DFT results

MoReO6 in P4/mmm
functional: r²SCAN, for the best-conducting or the mean polarisation
ħω_p of the lowest plasmon (most conductive polarisation or polarisation average): 1.72 eV

Ba2HgBr6 in Fm-3m
functional: r2SCAN
mean atomic volume: 32 Å³ per atom

SrLaCu2Sb2 in P-3m1
functional: r2SCAN
formation energy from the elements: -0.9 eV per atom

Nb2PTe2 in R-3m
functional: r²SCAN+rVV10
mass density: 6.85 g/cm3
energy relative to the most stable decomposition products: 37 meV per atom
cohesive energy: 5.16 eV per atom
total density of states (TDOS) at E_F: 0.40 per eV per atom

BaY2PdO5 in P4/mbm
functional: r2SCAN
formation energy from the elements: -3.0 eV per atom

Pd4InPbBi2 in Cm
functional: r2SCAN
energy width of the hyperbolic regime: 0.00 eV
chroma √(a*² + b*²): 3
L*: 84
red–green coordinate a*: 0.00
b* color value (+ yellow, − blue): 3
minimum ħω_p over polarizations: 3.47 eV

NaSrAlWO6 in F-43m
functional: r²SCAN+rVV10
formation energy from the elements: -2.9 eV per atom

HfOs2P2 in P-3m1
functional: r2SCAN
calculated electronic band gap: 0.0 eV

Ag3PS4 in I-42m
functional: HSE06 with spin-orbit coupling
calculated electronic band gap: 2.1 eV
measured: Ag3PS4 (Pmn21): band gap = 2.43 eV (powder, diffuse reflectance)

Pd6HgTe2 in I4mm
functional: r²SCAN, from the optical spectrum
intraband plasma frequency: 3.11 eV

LN-type ZnSnO3
functional: r2SCAN
pressure coefficient dν/dP of the highest optical mode at Γ: 5.28 cm⁻¹ per GPa
−∂ln ω/∂ln V of the highest-frequency phonon at Γ: 1.46
∂ω/∂P (highest-energy Raman-active phonon): 5.57 cm⁻¹ per GPa
lowest Grüneisen coefficient of Brillouin-zone-centre vibrations with frequencies exceeding 50 cm⁻¹: 0.56
bulk modulus K under hydrostatic loading: 193 GPa
maximum zone-center phonon frequency without the nonanalytic correction: 700 cm^-1

CoSiP3 in P2_1
functional: HSE06
calculated electronic band gap: 0.8 eV